Computed values

Within GW (G0W0 from PBE), B1 sodium iodide (under an applied pressure of 3 GPa) is found to have a calculated E_gap of 5.95 eV. Experimentally, NaI (Fm-3m) at ambient pressure has a band gap of 5.9 eV (300 K, Tl-activated scintillator).

Hg3SeTe2 (I-4m2) was studied in MACE-MPA-0 (machine-learned potential), where its shear modulus (VRH average) equals 13.97 GPa, its Young's modulus (Voigt–Reuss–Hill average) equals 37.26 GPa, its stiffness matrix element C11 equals 61.15 GPa, its stiffness matrix element C12 equals 19.24 GPa, its stiffness matrix element C13 equals 31.96 GPa and its stiffness matrix element C33 equals 46.71 GPa.

GeSiS2Se2 (P1) (P1 atomic arrangement with 58% mixed pairs) was studied in PET-OMAD-S (machine-learned potential), where its bulk modulus equals 22 GPa.

Within PBE, MgNi4S6 (R-3) is found to have an electronic density of states near the Fermi level (within about 0.4 eV) of 0.589 states/eV per atom.

CdZnSnGeO6 (R3) (+3.6% [0001]/[1-100] shear strain) was studied in PBEsol, where its mean nearest-neighbour distance equals 1.971 angstrom, its min. O–1NN distance equals 1.912 angstrom and its maximum distance from O to its first-shell neighbors equals 2.371 angstrom.

LiCrS2 (C2/m) (-0.5% uniaxial strain along [001]) was studied in r2SCAN, where its maximum spin magnetic moment on a single atom equals 2.869 μ_B. In the lab, unstrained LiCrS2 (P-3m1) shows an ordered moment of 2.26 μB (for Cr, by neutron scattering).

ε-titanium hydride (I4/mmm) (under biaxial strain of +1% in the (110) plane, other dimensions fixed) was studied in PBEsol, where its lowest Γ-point phonon frequency excluding acoustic modes (imaginary reported as negative) equals 1111 cm^-1.

Heusler ScAg2In (in the unit cell of ScAg2Al) was studied in LDA, where its electronic density of states near the Fermi level (within about 0.2 eV) equals 0.372 states/eV per atom and its average vF equals 6.318 10⁵ m/s.

Within SevenNet-l3i5+D3(BJ) (machine-learned potential), ZnLaScO4 (I4mm) is found to have a volume per atom of 12.5 A^3/atom.

Within LAK, Ta2Nb3P5 (Immm) is found to have an electronic density of states near the Fermi level (within about 0.2 eV) of 0.610 states/eV per atom.

Si5C4Ge (P3m1) (under an applied pressure of 16 GPa) was studied in r2SCAN, where its electronic density of states near the Fermi level (within about 0.2 eV) equals 0.147 states/eV per atom.

Within r²SCAN+rVV10, PAsO4 (Pnma) is found to have a lowest Γ-point phonon frequency excluding acoustic modes (imaginary reported as negative) of 61.06 cm^-1.

Within PBEsol, Pb3ZrHf2O9 (Amm2) is found to have an orientationally averaged effective hole mass (harmonic average) of 0.562 mₑ.

orthorhombic MgGeN2 (Pna21) (-1.5% biaxial strain in the (001) plane) was studied in PBE, where its lowest Γ-point phonon frequency excluding acoustic modes (imaginary reported as negative) equals 154.4 cm^-1, its ⟨ε∞⟩ equals 4.968 and its directionally averaged long-wavelength refractive index equals 2.229.

Within PBEsol, Hf2ZrSnO8 (Pmm2) is found to have a ρ of 8.682 g/cm^3, a mean nearest-neighbour distance of 2.050 angstrom, a unit-cell edge length a of 3.563 angstrom, a cell length b of 3.568 angstrom, a cell length c of 10.46 angstrom and an average Sn-site bond length (4 nearest neighbors) of 2.057 angstrom.

RuCoNiSi6 (P3m1) (+2% biaxial strain in the (0001) plane) was studied in PBEsol, where its ε⊥ (normal to the (0001) plane) equals -1.612 %.